Calculated properties

MoSiC2 in R3m, -2.4% biaxial strain in the (10-10) plane
functional: PET-MAD-S 1.6 (machine-learned potential)
cell volume per atom: 11.2 Å^3/atom

Y2ScInN4 in R3m, +2.4% isotropic strain within the (11-20) plane
functional: PET-MAD-S 1.6+D3(BJ) (machine-learned potential)
cell volume per atom: 13.6 Å^3/atom

B2NP in P-6m2, at 3 GPa
functional: PBE+D3(BJ)
cell volume per atom: 11.2 Å^3/atom

SnGeS2 in R3m
functional: DFT (PBE)
cell volume per atom: 23.1 Å^3/atom

ordered Hf0.5Zr0.5C in P4/mmm
functional: r2SCAN meta-GGA
cell volume per atom: 12.8 Å^3/atom

ordered Zr0.5Hf0.5O2 in I-4m2
functional: DFT-LDA
cell volume per atom: 13.8 Å^3/atom

WC-type MoP
functional: CHGNet 0.3.0 (machine-learned potential)
cell volume per atom: 14.6 Å^3/atom
expt.: volume = 14.35 Å³/atom (diffraction)

La2ScAlO6 in P21/c
functional: DFT (PBEsol)
cell volume per atom: 11.9 Å^3/atom

defect chalcopyrite CdGa2Se4 in I-4
functional: PET-OMAD-S (machine-learned potential)
cell volume per atom: 25.3 Å^3/atom
expt.: volume = 25.28 Å³/atom (diffraction)

Nb2WRuO8 in Cmm2, -1% isotropic strain within the (001) plane
functional: PET-OMat-S (machine-learned potential)
cell volume per atom: 11.8 Å^3/atom

AgCu2Sn in Pmm2, uniaxial strain ∥ [001]: -0.75%
functional: DFT (PBEsol)
cell volume per atom: 15.4 Å^3/atom

Ba5Co2BiO10 in Cm
functional: PBE+U
cell volume per atom: 16.9 Å^3/atom